DFT results

In4PdSr [Cmcm]
functional: r2SCAN
average volume per atom: 25 Å³ per atom

β″-Mg5Si6, NM calculation
functional: r2SCAN
average volume per atom: 18 Å³ per atom

Mg4TaN4 [P-1]
functional: r2SCAN
average volume per atom: 12 Å³ per atom

MnSr3O5 [P4/mmm]
functional: r2SCAN+U
average volume per atom: 14 Å³ per atom

TiPbO2 [Cmcm]
functional: r2SCAN+U+rVV10
average volume per atom: 16 Å³ per atom

calcium perchlorate (Ca(ClO4)2) [P-3]
functional: r2SCAN
average volume per atom: 16 Å³ per atom
experiment: Ca(ClO4)2 (Pbca): volume = 13.46 Å³/atom (295 K, diffraction)

AuCu2CoReGe [Pmma]
functional: r2SCAN
average volume per atom: 14 Å³ per atom

CuMn2O3 [P-1]
functional: r2SCAN+U
average volume per atom: 12 Å³ per atom

BiRuO5H2 [Cc]
functional: r2SCAN
average volume per atom: 11 Å³ per atom

In3CuTe5 [Cm]
functional: r2SCAN+rVV10
average volume per atom: 32 Å³ per atom

ZnMn3 [Pmmn]
functional: r2SCAN
average volume per atom: 14 Å³ per atom

Au2Sn2O3 [Pm]
functional: r2SCAN+rVV10
average volume per atom: 14 Å³ per atom

Ga5CrTi2 [P4/mmm]
functional: PBEsol
average volume per atom: 14 Å³ per atom

MnSiO4 [I41md]
functional: HSE06
average volume per atom: 8 Å³ per atom

Y5N4 [R-3m]
functional: r2SCAN
average volume per atom: 17 Å³ per atom

Bi3LaO6 [P1]
functional: r2SCAN+rVV10
average volume per atom: 17 Å³ per atom